[WC] ordered In₀.₂Al₀.₈P₀.₂Sb₀.₈ (100) [I4̄], 19.2 Å thin film: calculated band gap Eg = 0.7 eV
[DFT-LDA] ordered TiBr₁.₅Cl₀.₅I [Pm] (remark: doubtful: the cells may differ in a second way, such as a distortion that only some of them made, so their differences needn't come from the stated change): calculated band gap Eg = 0.0 eV
[r2SCAN+SOC] IrMoTaTi (110) [F4̄3m], 8.9 Å thin film: calculated band gap Eg = 0.0 eV
[DFT (r2SCAN)] Al₂Ca₃Ir₆Nb₃Zn [F222]: calculated band gap Eg = 0.0 eV
[r2SCAN+D3(BJ)] Mo2S2SeTe [Cm]: calculated band gap Eg = 0.9 eV
[PBEsol+DMFT] FePd₈ [I4/mmm]: calculated band gap Eg = 0.0 eV
[hybrid DFT (HSE06)] AsCuSe₂ (100) [Pna2₁], 7.6 Å thin film: calculated band gap Eg = 1.1 eV
[hybrid DFT (HSE06)] Pb8Se3S3Te2 [F222] (remark: doubtful: the cell's symmetry or starting geometry may have kept it from a lower structure): calculated band gap Eg = 0.6 eV
[hybrid DFT (HSE06)] hcp Ag (101̄1), 6.6 Å thin film: calculated band gap Eg = 0.0 eV; vs experimental value: bulk Ag (Fm-3m): band gap 0 eV (a metal, no gap)
[DFT (PBEsol)] CoGe₂Hf₃ (001) [Pnma], 5.1 Å thin film: calculated band gap Eg = 0.0 eV
[HISS] La2Rh2Au [Cmmm], (110) surface, 3.8 Å film: calculated band gap Eg = 0.0 eV
[hybrid DFT (HSE06)] P₆Pt₄Sr [C2/c]: calculated band gap Eg = 0.8 eV
[DFT (PBEsol)] Ag5In4 [P-1]: calculated band gap Eg = 0.0 eV
[DFT (r2SCAN)] GeMo₃Nb₃Pb [R3]: calculated band gap Eg = 0.0 eV
[hybrid DFT (HSE06)] LiNbOsSn (110) [F4̄3m], 8.9 Å thin film: calculated band gap Eg = 0.0 eV
[r2SCAN-L] NbNiSi₂Zr (100) [C2/m], 8.7 Å thin film: calculated band gap Eg = 0.0 eV
[DFT (r2SCAN)] CoPdNi2 [P4/mmm], (110) surface, 9.1 Å film: calculated band gap Eg = 0.0 eV
[optB88-vdW] Ca5Au4Ge [P4/mmm]: calculated band gap Eg = 0.0 eV
[HSE03] ordered PdGe₀.₅Si₀.₅ (100) [P2₁], 14.8 Å thin film: calculated band gap Eg = 0.0 eV
[hybrid DFT (HSE06)] Br₂Cl₄Rb₂Ti (100) [I4/mmm], 14.3 Å thin film: calculated band gap Eg = 3.2 eV
[DFT (r2SCAN)] NSc₂Y (112̄0) [R3̄m], 4.9 Å thin film: calculated band gap Eg = 0.0 eV
[r2SCAN+SOC] AlBaSrZn (112̄0) [R3m], 8.9 Å thin film: calculated band gap Eg = 0.0 eV
[vdW-DF-cx] Ca₃Zn₁₁ [Immm]: calculated band gap Eg = 0.0 eV
[DFT (PBEsol)] Hf3Mn2Fe [P4/mmm], (110) surface, 8.8 Å film: calculated band gap Eg = 0.0 eV
[mBEEF] AgCu₂ (110) [I4/mmm], 3.8 Å thin film: calculated band gap Eg = 0.0 eV
[LC-ωPBE] NaO₅PTe [P1̄]: calculated band gap Eg = 10.3 eV; vs experimental value: band gap 3.83 eV (powder, 298 K, UV-vis-NIR diffuse reflectance)
[hybrid DFT (HSE06)] Bi₂Co₂ScTa [Pmn2₁]: calculated band gap Eg = 1.1 eV
[HISS] CuLi₅O₄ (100) [P1̄], 9.9 Å thin film: calculated band gap Eg = 3.5 eV
[hybrid DFT (HSE06)] K2GeF6 [Fm-3m], (110) surface, 11.6 Å film: calculated band gap Eg = 8.5 eV
[vdW-DF] Ga₃LaN₆Y₂ [C2]: calculated band gap Eg = 2.6 eV
[hybrid DFT (HSE06)] CaNi₂ [P6₃/mmc]: calculated band gap Eg = 0.0 eV; vs experimental value: CaNi2 (Fd-3m): band gap 0 eV (a metal, no gap)
[HSE03] wolframite-type O₄ScTa (110) [P2/c], 3.7 Å thin film: calculated band gap Eg = 5.1 eV